Simulation summary

SnCd<sub>4</sub>As<sub>4</sub> (P-43m, No. 215) was studied in r2SCAN+rVV10, where its K<sub>0</sub> equals 54 GPa.

MoInO<sub>3</sub> (R3c, No. 161) was studied in r²SCAN, where its K<sub>0</sub> equals 187 GPa.

Within r²SCAN, Rb2GeF6 (P63mc) is found to have a K<sub>0</sub> of 25 GPa.

Within r²SCAN, Mn<sub>3</sub>CuLiTe<sub>4</sub> (Pna2<sub>1</sub>, No. 33) is found to have a K<sub>0</sub> of 44 GPa.

GaIn<sub>3</sub>Fe<sub>3</sub>MnO<sub>12</sub> (Cmcm, No. 63) was studied in r2SCAN+U, where its K<sub>0</sub> equals 187 GPa.

TiSc<sub>4</sub>N<sub>5</sub> (I4/mmm, No. 139) was studied in r²SCAN, where its K<sub>0</sub> equals 226 GPa.

FeCsSe<sub>2</sub> (C2/c, No. 15) was studied in r2SCAN+rVV10, where its K<sub>0</sub> equals 26 GPa.

olivine manganese(II) orthogermanate was studied in r2SCAN+U, where its K<sub>0</sub> equals 121 GPa. As measured, Mn2GeO4 (Pnma) has a bulk modulus of 123 GPa (olivine, powder, 300 K, high-pressure synchrotron x-ray diffraction).